Calculated properties

[PBEsol] InBi (indium monobismuthide), thin film exposing the (100) face, about 10 Å thick: WF = 4.05 eV
[PBEsol] Zn2AuMn [P4/mmm, tetragonal], (110) surface, 7.8 Å film: surface energy per unit area = 1.47 J/m^2
[PET-MAD-S 1.6+D3(BJ) (machine-learned potential)] Mo3S4Se2 [Cm, monoclinic]: arithmetic mean of the Voigt and Reuss shear moduli = 34.16 GPa, Young's modulus (Voigt–Reuss–Hill average) = 82.01 GPa, Poisson's ratio (Hill) = 0.200
[GFN1-xTB (tight binding)] MoWS2Se2 [P3m1, trigonal], point defect Cl_S (next to 3 W), under +1.5% of biaxial strain in the (0001) plane, 1 in 8: calculated largest gap near EF = 1.015 eV, calculated HOMO-LUMO gap = 0.000 eV; vs observed: MoWS2Se2 (alloy, P63/mmc): optical gap 1.74 eV (nanostructure, UV-Vis absorbance)
[vdW-DF-cx] TaTiSi2 [P-6m2, hexagonal], (010) surface, 8.7 Å film: WF = 3.29 eV
[PBEsol] GaReBe4 [F-43m, cubic], neutral point defect C_i, 24-atom cell: greatest distance moved by any host atom = 0.451 Å
[revPBE] SnGeSc2Te5 [Cm, monoclinic] (remark: doubtful: it includes the strain energy of another functional's geometry): mixing enthalpy with respect to Cm Ge2Sc2Te5 and Cm Sn2Sc2Te5 = 2.982 meV atom⁻¹
[r2SCAN] WTa [P2/m, monoclinic], vanadium-on-tantalum substitution (next to 2 Ta and 6 W), 1 in 16: D(E) averaged from about 0.4 eV below to about 0.4 eV above EF = 0.745 states/eV per atom
[PW91] brezinaite (Cr3S4): V/N = 17.3 A^3/atom; vs observed: volume 15.71 Å³/atom (diffraction)
[PBE] C40 tantalum digermanide, (0001) surface, 11.4 Å film: D(E) averaged from about 0.2 eV below to about 0.2 eV above EF = 0.624 states/eV per atom
[HSE06@PBE] GaInS3 [Cc, monoclinic]: calculated E_gap = 2.31 eV; vs observed: GaInS3 (P61): band gap 2.73 eV (imaging spectroscopic ellipsometry)
[PBEsol] HgZnSe2 [R3m], neutral Zn vacancy, 28-atom cell, from the pure elements: defect formation energy = 2.64 eV
[PBEsol] BeGeAs2 [P3m1]: cell length a = 3.803 Å, lattice parameter c = 6.281 Å
[PET-OMat-S (machine-learned potential)] PdNiCo6Si8 [R3, rhombohedral]: formation energy from the elements = -0.54 eV/atom
[LDA] ZrWSb2Cl2 [P-6m2, hexagonal], point defect Se_Cl, 12.5% Se (remark: doubtful: the cells may differ in a second way, such as a distortion that only some of them made, so their differences needn't come from the stated change): D(E) averaged from about 0.4 eV below to about 0.4 eV above EF = 0.441 states/eV per atom
[PET-OMat-S (machine-learned potential)] AlP (aluminum monophosphide) [Imm2, orthorhombic], point defect S_P, under +0.8% of biaxial strain in the (110) plane, 1 in 16: substitutional energy = -0.34 eV
[PBEsol+U] Ti2N2O [Cmc21, orthorhombic], (010) surface, 6.1 Å film: electron affinity (EA) = 2.10 eV
[PET-MAD-S 1.6 (machine-learned potential)] Hf2ZrC3 [Immm], (010) surface, 4.6 Å film: surface energy per unit area = 1.87 J/m^2
[HSE06@PBE] ferroelectric orthorhombic hafnium(IV) oxide, (100) surface, 10.6 Å film: calculated E_gap = 5.92 eV; vs observed: bulk HfO2 (phase not stated): band gap 5.8 eV (approximate)
[GFN1-xTB (tight binding)] MoZrS4 [P-6m2, hexagonal], point defect Ti_Zr, 1 in 4 (remark: doubtful: it relaxed to a cell whose proportions differ from the given one's by over 8%): D(E) averaged from about 0.4 eV below to about 0.4 eV above EF = 0.364 states/eV per atom
[PBE] Ti2ZrHfO8 [C222, orthorhombic]: calculated E_gap = 2.18 eV
[MACE-MPA-0 (machine-learned potential)] Sn6CuAu5 [C2/m, monoclinic], neutral point defect V_Sn (next to 6 Au), 36-atom cell, from the pure elements: defect formation energy = 1.07 eV
[PET-OMat-S (machine-learned potential)] GeSi5N8 [Pm, monoclinic], point defect Bi_Si (site 5 of 5), 1 in 15: substitutional energy = 7.79 eV
[LAK] TlPd2Li [I4/mmm, tetragonal]: D(E) averaged from about 0.4 eV below to about 0.4 eV above EF = 0.268 states/eV per atom